First-principles data

compound, space group, case, theory, result, experiment
orthorhombic BaCoSO, "Cmcm, #63", "(100) biaxial strain, ε = +2%", PBE, calculated band gap Eg 0.00 eV, "unstrained BaCoSO (Cmcm): band gap = 1.3 eV (single crystal, 295 K, optical conductivity from reflectance)"
orthorhombic Pb₃ZrNb₂O₉, "Cmmm, #65", "(001) biaxial strain, ε = +2.4%", r2SCAN, volume per atom 14.2 Å³/atom, -
cubic K₃TeF, "Pm3̄m, #221", -, PBE+D3(BJ), reciprocal of the direction-averaged inverse hole effective mass 0.678 m_0, -
cubic MgIr₂Si, "Fm3̄m, #225", -, PET-OMat-S (machine-learned potential), volume per atom 13.7 Å³/atom, -